Calculated properties

Within GGA-PBEsol, LaThN2I (P21/m) (under 2 GPa pressure) (remark: without LO-TO splitting) is found to have a top optical phonon of 604 cm⁻¹.

VPd3 (Pm-3m) (uniaxial strain ∥ [111]: +0.75%) was studied in HISS (remark: not the ground state; doubtful; without LO-TO splitting), where its top optical phonon equals 210 cm⁻¹.

Within MACE-MPA-0 (machine-learned potential), Cs2KAuF6 (Fm-3m) (remark: without LO-TO splitting) is found to have a top optical phonon of 457 cm⁻¹.

Measurements on CdGeAs2 (I-42d) find a highest zone-centre phonon of 274 cm⁻¹ (at room temperature, by Raman scattering, on a slice of an ingot). Within GGA-PBEsol, chalcopyrite CdGeAs2 (+3% axial strain along [110] at fixed cross-section) (remark: without LO-TO splitting) is found to have a top optical phonon of 251 cm⁻¹.

LuNa2GaS4 (I-4) (on the lattice of LuAg2GaS4) was studied in PET-OMat-S (machine-learned potential) (remark: without LO-TO splitting), where its top optical phonon equals 367 cm⁻¹.

Ta2HfB6 (P6/mmm) was studied in SevenNet-0 (machine-learned potential) (remark: without LO-TO splitting), where its top optical phonon equals 817 cm⁻¹.

MnCo2Al4 (R-3m) was studied in GGA-PBEsol (remark: not the ground state; without LO-TO splitting), where its top optical phonon equals 387 cm⁻¹.

Within GGA-PBEsol, KBiO2 (C2/c) (remark: without LO-TO splitting) is found to have a top optical phonon of 512 cm⁻¹.

Within rev-vdW-DF2, B3N2Sb (R32) (remark: without LO-TO splitting) is found to have a top optical phonon of 1286 cm⁻¹.

Within r²SCAN+D3(BJ), Li2SiS3 (Cmc21) (remark: without LO-TO splitting) is found to have a top optical phonon of 600 cm⁻¹.

Measurements on HfS2 (1T, P-3m1) find a highest zone-centre phonon of 340.2 cm⁻¹ (300 K, Raman scattering). Within GGA-PBEsol, HfS2 (P21/c) (remark: without LO-TO splitting) is found to have a top optical phonon of 401 cm⁻¹.

Within PET-OMat-S (machine-learned potential), In3Al4P4Sb3 (R3m) (remark: without LO-TO splitting) is found to have a top optical phonon of 401 cm⁻¹.

MoPtNi2 (Pmm2) was studied in GGA-PBEsol (remark: without LO-TO splitting), where its top optical phonon equals 263 cm⁻¹.

Within GGA-PBEsol, Cu2S (Cmcm) (remark: without LO-TO splitting) is found to have a top optical phonon of 398 cm⁻¹.

Within r2SCAN meta-GGA, Cs4AuCuAs2 (C2/m) (remark: without LO-TO splitting) is found to have a top optical phonon of 263 cm⁻¹.

hcp Au (uniaxial strain ∥ [11-20]: +0.5%) was studied in EAM (force field) (remark: without LO-TO splitting), where its top optical phonon equals 129 cm⁻¹.

Within HSE06 hybrid DFT, MnSiO3 (R-3) (under biaxial strain of +1.6% in the (0001) plane) (remark: without LO-TO splitting) is found to have a top optical phonon of 786 cm⁻¹.

V4Ni (C2/m) (+1.5% biaxial strain in the (001) plane) was studied in PET-OMat-S (machine-learned potential) (remark: without LO-TO splitting), where its top optical phonon equals 275 cm⁻¹.

Pt4AgTiCu4 (Pmmm) (-4.5% biaxial strain parallel to (100), zero out-of-plane strain) was studied in r2SCAN meta-GGA (remark: without LO-TO splitting), where its top optical phonon equals 304 cm⁻¹.

B4PAs2Sb (R3m) (under biaxial strain of +1% in the (11-20) plane) was studied in r2SCAN meta-GGA (remark: without LO-TO splitting), where its top optical phonon equals 762 cm⁻¹.

InAl2P2Bi (I-4m2) was studied in GGA-PBEsol (remark: without LO-TO splitting), where its top optical phonon equals 384 cm⁻¹.

Mo2NbRu2Cu (P4mm) was studied in GGA-PBEsol (remark: without LO-TO splitting), where its top optical phonon equals 226 cm⁻¹.

In the lab, BN (hexagonal, P63/mmc) shows a highest zone-centre phonon of 1370 cm⁻¹ (Lorentz oscillator parameters from literature infrared data). Within GFN1-xTB (tight binding), BN (P-6m2) (remark: without LO-TO splitting) is found to have a top optical phonon of 1255 cm⁻¹.

Within PET-OMat-S (machine-learned potential), MnPt5Fe2 (I4/mmm) (remark: not the ground state; without LO-TO splitting) is found to have a top optical phonon of 223 cm⁻¹.